First-principles data

formula; space group; case; experiment; theory; remark; result
ordered AlSb0.25As0.75; P-43m; +1.5% biaxial strain in the (001) plane; -; r2SCAN; without LO-TO splitting; highest Γ-point phonon frequency 388 cm^-1
ilmenite-type NaNbO3; R-3; -1% uniaxial strain along [11-20]; unstrained NaNbO3 (R-3): volume 12.83 Å³/atom (diffraction); PBE; -; average volume per atom 13.2 Å³/atom
NiAs-type PtSn; P63/mmc; -3% uniaxial strain along [11-20]; unstrained PtSn (P63/mmc): volume 19.78 Å³/atom (diffraction); optB88-vdW; -; average volume per atom 21.4 Å³/atom
GeSi4; R3m; -1.5% uniaxial strain along [11-20]; -; PBEsol; -; average volume per atom 20.3 Å³/atom
Sc3BSn; Pm-3m; +2% uniaxial strain along [111]; -; PBE; -; "strain energy Es 3.487 meV atom⁻¹; axial stress under uniaxial loading (tensile positive) 2.805 GPa"
gallium aluminum nitride (GaAl2N3); Immm; +1% biaxial strain in the (001) plane; -; PBE; -; "d_max from Ga to its first coordination shell 2.118 Å; out-of-plane strain ε⊥ for the (001) orientation -0.311 %"
TiNi2Ag; Fm-3m; -; -; MACE-MPA-0 (machine-learned potential); -; lowest zone-centre optic mode frequency (negative when imaginary) 145.4 cm^-1
yttrium aluminum nitride (YAl2N3); P3m1; -; -; revPBE; -; average volume per atom 13.2 Å³/atom